Computed values

- Al3NP2 (space group C222), ε_[100] = +2%, uniaxial: PBEsol (remark: doubtful: the gap is so narrow that the bands may be crossed or inverted) computed band gap 0.04 eV
- Li2Mg3As2Te (space group P4/mmm): PBE density of states within about 0.2 eV of the Fermi level 0.260 states/eV per atom
- chalcopyrite zinc germanium diarsenide, ε_[001] = -2%, uniaxial: CHGNet 0.3.0 (machine-learned potential) energy relative to the unstrained cell 0.431 meV/atom, uniaxial stress, positive in tension -0.247 GPa
- SrBiS2F (space group P4/nmm): rev-vdW-DF2 (remark: doubtful: the k-points may have missed a band edge, or a crossing of bands) computed band gap 0.85 eV; vs expt.: band gap = 1.07 eV (tetragonal layered, powder, optical absorption)
- ordered Mg0.5Zn0.5 (space group P-6m2), biaxially strained by +1.5% in the (0001) plane, cell otherwise fixed: PBEsol lowest optical phonon at the zone centre (negative if imaginary) 160.2 cm⁻¹
- HgF2 (space group Fm-3m): LDA computed smallest direct gap 0.678 eV
- In2GaAs3 (space group P3m1): PBEsol volume 26.4 Å³/atom
- skutterudite CeRu4P12, under 6 GPa: r2SCAN (remark: without LO-TO splitting) top optical phonon 442 cm-1